Calculated properties

| compound | symmetry | system | method | remark | result | measured |
|---|---|---|---|---|---|---|
| rhombohedral YTlO3 | R32, rhombohedral | - | AM05 | - | reciprocal of the direction-averaged inverse hole effective mass 1.977 m_0 | - |
| trigonal ZrSi3C4 | P3m1, trigonal | - | GFN1-xTB (tight binding) | - | reciprocal of the direction-averaged inverse hole effective mass 1.313 m_0 | - |
| GeSiO4 | C2 | -1.5% uniaxial strain along [001], other dimensions held | LDA | - | reciprocal of the direction-averaged inverse hole effective mass 4.196 m_0 | - |
| trigonal Hf2Si3C5 | P3m1, trigonal | - | SCAN | doubtful | reciprocal of the direction-averaged inverse hole effective mass 1.970 m_0 | - |
| monoclinic HfZr2TiO8 | Pm, monoclinic | under biaxial strain of -2.25% in the (100) plane | PBEsol | doubtful | reciprocal of the direction-averaged inverse hole effective mass 1.361 m_0 | - |
| tetragonal KLaAu4O8 | I-4, tetragonal | - | PBEsol | doubtful | reciprocal of the direction-averaged inverse hole effective mass 2.478 m_0 | - |
| calcite-type gallium borate | - | - | PBE | doubtful | reciprocal of the direction-averaged inverse hole effective mass 1.422 m_0 | - |
| MgY2O4 | I4/mmm | - | r2SCAN | doubtful | reciprocal of the direction-averaged inverse hole effective mass 1.261 m_0 | - |
| cubic hafnium oxide | - | - | r2SCAN | - | reciprocal of the direction-averaged inverse hole effective mass 0.710 m_0; Voigt–Reuss–Hill shear modulus 124.7 GPa; VRH-averaged elastic modulus E 325.4 GPa; C11 611.1 GPa; C12 111.4 GPa | HfO2 (P21/c): shear modulus 109.2 GPa (powder, sonic resonance at room temperature); HfO2 (phase not stated): Young's modulus 220 GPa |
| Pb6S3SeTe2 | C2/m | +1% biaxial strain in the (100) plane | PBE | doubtful | reciprocal of the direction-averaged inverse hole effective mass 0.152 m_0 | - |
| ilmenite-type magnesium metastannate | - | - | MS2 | - | reciprocal of the direction-averaged inverse hole effective mass 1.783 m_0 | - |
| monoclinic MgZn4O5 | C2/m, monoclinic | -1.5% (001) biaxial strain, out-of-plane dimension fixed | PBEsol | doubtful | reciprocal of the direction-averaged inverse hole effective mass 0.857 m_0 | - |
| orthorhombic MoWO6 | Amm2, orthorhombic | under biaxial strain of +1.6% in the (001) plane | PBE | doubtful | reciprocal of the direction-averaged inverse hole effective mass 1.689 m_0 | - |
| antifluorite Na2Se | Fm-3m | - | PBEsol | doubtful | reciprocal of the direction-averaged inverse hole effective mass 0.730 m_0 | - |
| Ga2TeSe | P-6m2 | P-6m2 order with 5% unlike pairs | PBE+D3(BJ) | - | reciprocal of the direction-averaged inverse hole effective mass 0.140 m_0; energy relative to the P-6m2 ordering with 30% unlike pairs -0.354 meV per atom | - |
| GaAl2As3 | P3m1 | - | PBEsol | - | reciprocal of the direction-averaged inverse hole effective mass 0.165 m_0 | - |
| monoclinic Ta3NbO10 | Pm, monoclinic | shear strain of +4.5% between the [100] and [010] directions | PBE | - | reciprocal of the direction-averaged inverse hole effective mass 2.139 m_0; strain energy 5.221 meV per atom; shear component of the stress tensor 2.608 GPa | - |
| β-silicon nitride | - | under biaxial strain of +2% in the (0001) plane | PBEsol | doubtful | reciprocal of the direction-averaged inverse hole effective mass 1.184 m_0 | - |
| rhombohedral GaInO3 | R32, rhombohedral | - | PBEsol | doubtful | reciprocal of the direction-averaged inverse hole effective mass 2.448 m_0 | - |
| chalcopyrite MgSiP2 | I-42d | +3% biaxial strain in the (001) plane, other dimensions held | LDA | - | reciprocal of the direction-averaged inverse hole effective mass 0.307 m_0 | - |
| molybdenum diselenide | - | freestanding sheet, +2.4% in-plane uniaxial strain perpendicular to the shortest lattice vector | GFN1-xTB (tight binding) | doubtful | reciprocal of the direction-averaged inverse hole effective mass 1.849 m_0 | - |
| rhombohedral MgCdTi2O6 | R3, rhombohedral | uniaxial [1-100] strain of +2.4%, laterally clamped | PBE | - | reciprocal of the direction-averaged inverse hole effective mass 1.614 m_0; strain energy 5.301 meV per atom; uniaxial stress (tension positive) 6.515 GPa | - |
| trigonal In4Te2SeS | P3m1, trigonal | - | r2SCAN+rVV10 | - | reciprocal of the direction-averaged inverse hole effective mass 0.109 m_0 | - |
| trigonal Zn4SSe2Te | P3m1, trigonal | under biaxial strain of +1.6% in the (0001) plane | GLLB-SC | - | reciprocal of the direction-averaged inverse hole effective mass 0.310 m_0 | - |